{"compound": "LaLuAl2O6", "space_group": "P4/mmm", "method": "r2SCAN+rVV10", "remark": "doubtful: it includes the strain energy of another functional's geometry", "formation energy [eV/atom]": -3.65}
{"compound": "Cd2SnPbP3Bi", "space_group": "#1", "method": "r²SCAN", "formation energy [eV/atom]": -0.01}
{"compound": "Cd3Hg3SSe5", "space_group": "#8", "method": "r²SCAN", "formation energy [eV/atom]": -0.50}
{"compound": "AgGaSnSe4", "space_group": "#74", "method": "HSE", "formation energy [eV/atom]": -0.42}
{"compound": "HfNb5MoN7", "space_group": "I4mm", "method": "MACE-MPA-0 (machine-learned potential)", "formation energy [eV/atom]": -1.00}
{"compound": "La2Ni4GaAl3", "space_group": "P-4m2", "method": "PET-OMat-S (machine-learned potential)", "formation energy [eV/atom]": -0.54}
{"compound": "MoSi2", "space_group": "#123", "experiment": "MoSi2 (I4/mmm): formation enthalpy -31.48 kcal/mol (298 K)", "method": "GGA-PBEsol", "formation energy [eV/atom]": -0.15}
{"compound": "In3AlN2As2", "space_group": "P3m1", "method": "DFT-LDA", "remark": "doubtful: it includes the strain energy of another functional's geometry", "formation energy [eV/atom]": -0.05}
{"compound": "InAlTe3", "space_group": "#221", "method": "MS-PBEl", "formation energy [eV/atom]": 0.06}
{"compound": "Sc3CoGaAl2SnGe", "space_group": "#46", "method": "r²SCAN", "formation energy [eV/atom]": -0.67}
{"compound": "Hf2NbMn3", "space_group": "#166", "method": "GGA-PBEsol", "formation energy [eV/atom]": -0.19}
{"compound": "SrAg4Sn", "space_group": "F-43m", "method": "GGA-PBEsol", "formation energy [eV/atom]": -0.26}
{"compound": "YSc4N5", "space_group": "#87", "method": "PET-MAD-S 1.6 (machine-learned potential)", "formation energy [eV/atom]": -2.14}
{"compound": "HfSn2", "space_group": "#63", "method": "r²SCAN", "formation energy [eV/atom]": -0.20}
{"compound": "FePt", "space_group": "#166", "experiment": "FePt (P4/mmm): formation enthalpy -46 kJ/mol (high-temperature direct synthesis calorimetry)", "method": "RPA@PBEsol", "remark": "doubtful: it includes the strain energy of another functional's geometry", "formation energy [eV/atom]": -0.24}
{"compound": "Ti8Co4SnSb3", "space_group": "Cm", "method": "HSE", "remark": "doubtful: it includes the strain energy of another functional's geometry", "formation energy [eV/atom]": -0.27}